Computed values

## monoclinic Ti₈CN₂(001) slab [C2/m, monoclinic]
r²SCAN results
surface formation energy: 1.9 J/m2

## monoclinic Sr₂IrTaO₆(111̄) slab [C2/m, monoclinic]
r²SCAN results
surface formation energy: 1.5 J/m2

## C49 HfGe₂, face: (0 1 0)
r²SCAN results
γ_(010) for the most stable termination: 1.09 J/m2
Φ_(010) (most stable termination): 5.16 eV

## cubic PbHf₁₅O₃₂ [Im3̄m, cubic]
r²SCAN results
net spin moment: 0.0 μB per atom

## Ruddlesden–Popper KLaTiO₄
G0W0@r2SCAN results
theoretical G0W0 band gap: 4.71 eV
experiment: band gap = 4.09 eV (powder)

## TiRhCu2 [I4/mmm]
r²SCAN results
calculated density: 8.90 g/cc
ΔE vs. competing phases: -7 meV atom⁻¹
energy of cohesion: 4.88 eV atom⁻¹
density of states at the Fermi level: 0.43 per eV per atom

## PaMgPt2 [Fm-3m]
r²SCAN results
net spin moment: 0.0 μB per atom

## orthorhombic In₃Te(211) slab [Imma, orthorhombic]
RPBE results
work function: 3.6 eV

## triclinic Ca₃Al₂O₆ [P1, triclinic]
r²SCAN results
calculated density: 2.72 g/cc
ΔE vs. competing phases: 123 meV atom⁻¹
energy of cohesion: 5.94 eV atom⁻¹
experiment: Ca3Al2O6 (Pa-3): density = 3 g/cm³ (specific gravity)

## tetragonal Ni₅B₃ [I4/mcm, tetragonal]
r²SCAN results
rigidity modulus: 98 GPa
Young's modulus E: 262 GPa

## orthorhombic LiCa₂Cu₂ [Cmmm, orthorhombic]
PBEsol results
net spin moment: 0.0 μB per atom

## monoclinic In₂ZrSe₃(101̄) slab [P2₁/m, monoclinic]
r2SCAN+rVV10 results
ionization potential: 4.8 eV

## SnI4 [P21/c]
r2SCAN+rVV10 results
net spin moment: 0.0 μB per atom

## tetragonal MnNi₆As [P4/mmm, tetragonal]
r²SCAN results
rigidity modulus: 88 GPa
Young's modulus E: 228 GPa

## monoclinic SrSeO₃ [P2₁/m, monoclinic]
r2SCAN+U ΔSCF, scaled to measurement results
est. first 4f-to-5d transition energy of Ce(III) in absorption: 3.94 eV

## monoclinic KZnPO₄(100) slab [P2₁, monoclinic]
r²SCAN results
ionization potential: 5.6 eV

## Ti4N3 [R-3m]
r2SCAN, with faces that a learned potential relaxed and DFT didn't results
E_f (5 nm NP, from slabs relaxed by MLIP, not DFT): -1.546 eV atom⁻¹

## α-Cu₂As₂O₇(110) slab
r²SCAN results
ionization potential: 6.9 eV

## orthorhombic GeF₂ [P2₁2₁2₁, orthorhombic]
r²SCAN results
rigidity modulus: 7 GPa
Young's modulus E: 17 GPa

## cubic Nd₆Pd₁₃Zn₄ [Im3̄m, cubic]
r²SCAN results
remark: 4f levels left out
theoretical energy gap: 0.0 eV

## dolomite-type SrMg(CO₃)₂
r2SCAN+rVV10 results
formation energy from the elements: -2.4 eV atom⁻¹

## rhombohedral Li₃SmCl₆ [R3, rhombohedral]
r2SCAN+rVV10 results
calculated density: 2.95 g/cc
ΔE vs. competing phases: 48 meV atom⁻¹

## Ba3Pt4Sb4 [Immm]
r2SCAN+rVV10 results
calculated density: 9.40 g/cc
ΔE vs. competing phases: 39 meV atom⁻¹
energy of cohesion: 4.80 eV atom⁻¹
density of states at the Fermi level: 0.32 per eV per atom

## rhombohedral Cd₂Ga₂O₅(101̄1) slab [R3m, rhombohedral]
r²SCAN results
surface formation energy: 0.7 J/m2